Ga2NP [R3m]; r2SCAN; density 4.890 g/cm³; mean distance to the nearest neighbour 2.069 Å; lattice constant a 3.524 Å; lattice constant c 17.47 Å; mean distance from the Ga site to its first shell of neighbours 2.072 Å
Nb2Se5 [I4/mmm, No. 139]; PBEsol; density 3.537 g/cm³; mean distance to the nearest neighbour 2.429 Å; lattice constant a 6.759 Å; lattice constant c 11.94 Å; mean distance from the Se site to its 2 nearest neighbours 2.448 Å
Cs2CdSe2O6 [R-3m]; r2SCAN; density 5.069 g/cm³; mean distance to the nearest neighbour 2.044 Å; lattice constant a 5.852 Å; lattice constant c 20.95 Å; mean distance from the Cs site to its 9 nearest neighbours 3.228 Å; vs measured: a = 5.825, c = 20.801 Å (298 K, diffraction)
SnTiSi2O8 [I-4m2, No. 119]; PBEsol; density 4.761 g/cm³; mean distance to the nearest neighbour 1.701 Å; lattice constant a 6.390 Å; lattice constant c 5.991 Å; mean distance from the Ti site to its 4 nearest neighbours 2.004 Å
A15 Nb3Ge [Pm-3n], -2% biaxial strain in the (110) plane; r2SCAN; density 8.749 g/cm³; mean distance to the nearest neighbour 2.609 Å; shortest distance from Nb to its first shell of neighbours 2.520 Å; longest distance from Nb to its first shell of neighbours 3.211 Å; strain normal to the (110) plane 2.041 %; vs measured: unstrained Nb3Ge (β-W type, Pm-3n): density = 8.47 g/cm³ (X-ray density)
KScO2 [R-3m]; PBE; density 3.450 g/cm³; mean distance to the nearest neighbour 2.305 Å; lattice constant a 3.240 Å; lattice constant c 18.43 Å; mean distance from the Sc site to its 6 nearest neighbours 2.166 Å; vs measured: density = 3.46 g/cm³ (α-NaFeO2 type, powder), a = 3.22, c = 18.3 Å (α-NaFeO2 type, powder)
Al5P3N2 [R3m, No. 160]; PBE; density 2.587 g/cm³; mean distance to the nearest neighbour 2.101 Å; lattice constant a 3.573 Å; lattice constant c 44.56 Å; mean distance from the N site to its 4 nearest neighbours 2.071 Å
HfTi2GeO8 [Pmmm, No. 47]; PBE; density 5.979 g/cm³; mean distance to the nearest neighbour 1.960 Å; lattice constant a 3.026 Å; lattice constant b 6.570 Å; lattice constant c 6.633 Å; mean distance from the Ge site to its 6 nearest neighbours 1.952 Å